{"compound": "TiSnS4", "system": "two-dimensional crystal, strained +3% along both in-plane axes", "method": "r2SCAN meta-GGA", "E_strained − E_unstrained [meV per atom]": 18.42, "mean in-plane stress (σxx + σyy)/2 (negative in compression) [N/m]": 2.489}
{"compound": "WTiSe2Te2", "space_group": "P3m1", "method": "DFT-LDA", "enthalpy of formation [eV per atom]": -0.6}
{"compound": "TiTaC2", "space_group": "R-3m", "system": "+0.8% [1-100] uniaxial strain", "method": "SevenNet-0 (machine-learned potential)", "E_strained − E_unstrained [meV per atom]": 0.650, "uniaxial stress (+ tensile, − compressive) [GPa]": 2.408}
{"compound": "In3Ga2AlP6", "space_group": "P3m1", "system": "biaxial ε∥ = +2.4%, (0001) plane", "method": "PET-MAD-S 1.6+D3(BJ) (machine-learned potential)", "E_strained − E_unstrained [meV per atom]": 12.19, "⟨σ∥⟩ (tension positive) [GPa]": 3.500}
{"compound": "Li2TaPO6", "space_group": "R3", "method": "GGA-PBEsol", "enthalpy of formation [eV per atom]": -2.4}
{"compound": "In2GaAlSb4", "space_group": "P3m1", "method": "GGA-PBE", "enthalpy of formation [eV per atom]": -0.1}
{"compound": "Na3As-type Na3Sb", "system": "1.5 GPa", "method": "r2SCAN meta-GGA", "cell parameter a [Å]": 5.218, "c lattice constant [Å]": 9.262, "density ρ [g/cm3]": 2.900, "average nearest-neighbour interatomic distance [Å]": 3.045, "shortest Sb–neighbor distance in the first coordination shell [Å]": 3.013, "distance from Sb to its farthest first-shell neighbor [Å]": 3.383, "measured": "Na3Sb (hP8, P63/mmc) at ambient pressure: a = 5.37 Å; Na3Sb (hexagonal, P63/mmc) at ambient pressure: density = 2.67 g/cm³ (calculated density)"}
{"compound": "SnF2Br2", "space_group": "Cmmm", "method": "PBE+D3(BJ)", "me* [m_0]": 0.39}
{"compound": "Sn2GeMgO4", "system": "sheet, -0.8% uniaxial strain along a shortest lattice vector", "method": "GGA-PBEsol", "me* [m_0]": 0.59}
{"compound": "LuMn4Al8", "space_group": "I4/mmm", "method": "GGA-PBE", "average volume per atom [Å^3/atom]": 15}
{"compound": "Sc3InN4", "space_group": "I4/mmm", "method": "GGA-PBEsol", "average volume per atom [Å^3/atom]": 12}
{"compound": "trigonal FePO4", "method": "r2SCAN meta-GGA", "remark": "not the ground state", "cell parameter a [Å]": 5.045, "c lattice constant [Å]": 11.26, "density ρ [g/cm3]": 3.027, "average nearest-neighbour interatomic distance [Å]": 1.587, "shortest Fe nearest-neighbor distance [Å]": 1.857, "measured": "a = 5.045, c = 11.2 Å (hexagonal), density = 3.05 g/cm³ (α, trigonal, 298 K, average of several determinations, X-ray crystal structure)"}
{"compound": "Cd4MgSe5", "space_group": "I-4m2", "method": "PBEsol+D3(BJ)", "Debye temperature derived from elastic moduli [K]": 181.9}
{"compound": "Mo2N", "space_group": "I41/amd", "system": "+3% biaxial strain in the (001) plane, other dimensions held", "method": "GGA-PBEsol", "average nearest-neighbour interatomic distance [Å]": 2.077, "shortest N–neighbor distance in the first coordination shell [Å]": 2.077, "distance from N to its farthest first-shell neighbor [Å]": 2.173}
{"compound": "Ni3Zn3GaSb", "space_group": "Amm2", "method": "GGA-PBE", "calculated Eg [eV]": 0.0}
{"compound": "Ga2NP", "space_group": "P-6m2", "method": "PBE+D3(BJ)", "enthalpy of formation [eV per atom]": 0.4}
{"compound": "rock salt TiN", "method": "LAK", "compression modulus [GPa]": 276, "measured": "bulk modulus = 318 GPa (rock-salt)"}
{"compound": "CsCu2Br3", "space_group": "Cmcm", "method": "GGA-PBEsol", "average volume per atom [Å^3/atom]": 29, "measured": "volume = 29.52 Å³/atom (diffraction)"}
{"compound": "ZrGa2-type TiAl2", "method": "PET-OMat-S (machine-learned potential)", "lowest zone-center optical phonon frequency (negative if imaginary) [cm-1]": 212.9}
{"compound": "Hg2SnF6", "space_group": "P-31m", "method": "r2SCAN meta-GGA", "enthalpy of formation [eV per atom]": -1.8}
{"compound": "AlSb", "space_group": "Cmcm", "method": "GGA-PBEsol", "cell parameter a [Å]": 5.600, "b lattice parameter [Å]": 6.312, "c lattice constant [Å]": 5.188, "density ρ [g/cm3]": 5.387, "average nearest-neighbour interatomic distance [Å]": 2.797, "shortest Sb–neighbor distance in the first coordination shell [Å]": 2.797, "measured": "AlSb (zincblende, F-43m): density = 4.22 g/cm³"}
{"compound": "tetragonal Sr3Ru2O7", "system": "biaxial ε∥ = -1.5%, (100) plane", "method": "GGA-PBE", "net magnetic moment μ [μB/atom]": 0.3}
{"compound": "NbWS2Te2", "space_group": "P3m1", "system": "-0.5% uniaxial strain along [1-100]", "method": "PBE+D3(BJ)", "calculated Eg [eV]": 0.0}
{"compound": "MgCd2Zn2O5", "space_group": "C2/m", "system": "-0.75% [100] uniaxial strain", "method": "MACE-MPA-0 (machine-learned potential)", "E_strained − E_unstrained [meV per atom]": 0.293, "uniaxial stress (+ tensile, − compressive) [GPa]": -1.084}
{"compound": "ZnGeN2", "space_group": "P-6m2", "system": "lattice parameters set to ZnSiN2 values", "method": "PBE+D3(BJ)", "DOS near EF (about ±0.2 eV) [states/eV per atom]": 0.279, "Fermi-surface average of vF [10⁵ m/s]": 4.295}
{"compound": "PbSiGe2", "space_group": "P-4m2", "method": "GGA-PBE", "remark": "without LO-TO splitting", "highest Γ-point phonon frequency [cm-1]": 339}
{"compound": "InGaAl2P4", "space_group": "Cm", "system": "biaxial ε∥ = -1.5%, (001) plane", "method": "GGA-PBEsol", "me* [m_0]": 0.34}
{"compound": "Ge", "system": "two-dimensional crystal", "method": "GGA-PBEsol", "DOS near EF (about ±0.2 eV) [states/eV per atom]": 0.146}
{"compound": "ZnS", "space_group": "P6_3mc", "system": "initial space group P63mc, form 1", "method": "r2SCAN meta-GGA", "enthalpy of formation [eV per atom]": -1.0, "measured": "ZnS (phase not stated): formation enthalpy = -205.02 kJ/mol (298 K)"}
{"compound": "monoclinic InGaO3", "space_group": "C2/m", "system": "-1.5% [010] uniaxial strain", "method": "revPBE+D3(BJ)", "calculated Eg [eV]": 1.9, "measured": "unstrained InGaO3 (β-Ga2O3 type, C2/m): band gap = 3.3 eV (approximate)"}
{"compound": "MgZnO2", "space_group": "Cm", "method": "GGA-PBE", "average volume per atom [Å^3/atom]": 12}
{"compound": "cubic PbZrO3", "space_group": "Pm-3m", "method": "GGA-PBEsol", "Voigt-Reuss-Hill Poisson ratio ν_VRH": 0.288, "longitudinal acoustic velocity (polycrystalline average) [km/s]": 5.961, "speed of sound (shear waves, polycrystal) [km/s]": 3.253, "Debye temperature derived from elastic moduli [K]": 445.4}